Crystal & Space group & Case & expt. & Theory & Remark & Result \\
\hline
MoPt & - & (001) slab, ~10 Å thick ({10-10} of the parent hexagonal lattice), outermost Pt replaced by Ir & - & vdW-DF-cx & - & calculated energy gap 0.0 eV \\
Mg2CdO3(10-10) surface & P-3m1 & 8.1 Å thin film & - & PBEsol & - & E_vac − E_F 3.4 eV \\
PbSi3C4 & P-43m & - & - & HSE06 & - & calculated energy gap 2.8 eV \\
Cd2SSe & Pmn21 & - & - & LDA & - & G_H 17.44 GPa; E_VRH 47.69 GPa; Poisson's ratio ν_H in the Hill approximation 0.368; polycrystalline P-wave velocity 3.935 km s⁻¹; polycrystalline transverse sound velocity 1.800 km s⁻¹; Debye temperature Θ_D from the average sound velocity 204.1 K \\
W2Mo2Se3STe4 & - & 2D sheet & - & r2SCAN & - & m_e* 0.50 m₀ \\
WTiO4 & I-4m2 & - & - & PBE & - & lowest zone-center optical phonon frequency (negative if imaginary) 123.6 cm^-1 \\
Al2GaP2As(010) surface & Imm2 & 5.9 Å thin film & - & PBE & - & ionization potential 5.3 eV \\
GeSi7C4 & P3m1 & neutral vacancy on the Si sublattice (site 6 of 7), 36-atom supercell & - & r2SCAN+rVV10 & - & DOS near E_F (about ±0.4 eV) 0.133 states/eV per atom \\
HfZr3O8 & I-42m & neutral Zr vacancy (8-fold site), 24-atom cell, from the pure elements & - & LDA & doubtful: it includes the strain energy of another functional's geometry & defect formation energy 17.8 eV \\
BeCo2Si(110) surface & Fm-3m & 3.8 Å thin film & - & PBEsol & - & surface energy γ 2.8 J/m^2 \\
Hf2SSe3 & Pm & - & - & r2SCAN+D3(BJ) & - & average layer spacing d_avg 6.139 Å \\
Lu3ScS4 & Pm-3m & neutral Sc vacancy, 32-atom cell & - & r2SCAN & - & mean outward relaxation of the nearest neighbours around the defect 0.020 Å; maximum host-atom displacement 0.020 Å \\
In2PAs(110) surface & I-42d & 17.2 Å thin film & - & PBEsol & doubtful: it includes the strain energy of another functional's geometry & surface energy γ 0.6 J/m^2 \\
hexagonal diamond Si(0001) surface & P63/mmc & H-capped slab of thickness 15.9 Å & - & SCAN & - & ionization potential 4.7 eV \\
beta-Ga2O3(100) surface & - & 6.0 Å thin film & electron affinity = 4 eV (single crystal, (100) face, photoemission spectroscopy) & PBEsol & - & electron affinity χ 4.9 eV \\
KCl & - & - & formation enthalpy = -104.4 kcal/mol (from solid metal and gaseous halogen) & PBE+D3(BJ)-ATM & - & E_f -2.1 eV atom⁻¹ \\
quaternary Heusler MnCoNiSn & - & neutral antisite Ni on the Mn sublattice, 32-atom supercell & - & PBE & - & DOS near E_F (about ±0.4 eV) 0.737 states/eV per atom; near-E_F spin polarization -34.04 %; M_tot per cell 37.27 Bohr magnetons; largest atomic spin magnetic moment 3.434 Bohr magnetons \\
Lu & P63/mmc & (0001) surface, 8.0 Å film & Lu (P63/mmc): work function = 3.15 eV & r2SCAN+D3(BJ) & - & E_vac − E_F 3.4 eV \\
AuCu2AsS4 & P-42m & substitutional Ge on the As site, substitution level 1/4 & - & PBEsol & doubtful & DOS near E_F (about ±0.4 eV) 0.429 states/eV per atom \\
Ga5N2P2As(11-20) surface & R3m & 5.4 Å thin film & - & r2SCAN & doubtful: it includes the strain energy of another functional's geometry & surface energy γ 0.6 J/m^2 \\
BaSrSbVO6 & Pm & - & - & PBE & - & DOS near E_F (about ±0.4 eV) 0.139 states/eV per atom; near-E_F spin polarization 56.99 %; largest atomic spin magnetic moment 0.652 Bohr magnetons \\
InBi(100) surface & P4/nmm & 12.4 Å thin film & - & AM05 & - & E_vac − E_F 3.9 eV \\
PbSn4Se5 & I4/mmm & - & - & PET-OMat-S (machine-learned potential) & - & average volume per atom 28 Å³/atom \\
VRuN(100) surface & I-4m2 & 10.1 Å thin film & - & PBE & - & E_vac − E_F 4.2 eV \\
SiGe(11-20) surface & R-3m & H-capped slab of thickness 3.9 Å & - & LDA & - & ionization potential 5.1 eV \\
L12 TiPd3(111) surface & - & 8.9 Å thin film & - & PBEsol & - & E_vac − E_F 5.1 eV \\
ScIn3O6 & R3 & - & - & PBE & - & average ε_∞ 4.873; mean long-wavelength refractive index 2.208 \\
PbGeSi4N8 & Pm & - & - & PET-MAD-S 1.6 (machine-learned potential) & - & G_H 78.88 GPa; E_VRH 206.8 GPa; highest zone-center phonon frequency of the computed cell 1002 cm^-1 \\
Ti3TaSi8 & Cm & substitutional Zr on the Ti site (site 1 of 2), substitution level 1/6 & - & PBEsol & - & DOS near E_F (about ±0.4 eV) 0.339 states/eV per atom \\
SiSn(0001) surface & R-3m & H-capped slab of thickness 6.9 Å & - & HSE06@PBE & - & electron affinity χ 3.6 eV \\
β-GaAlO3(100) surface & C2/m & 11.8 Å thin film & - & PBE+D3(BJ) & - & ionization potential 6.8 eV \\
MnP-type PdGe(010) surface & Pnma & 7.1 Å thin film & - & PBEsol & - & E_vac − E_F 4.5 eV \\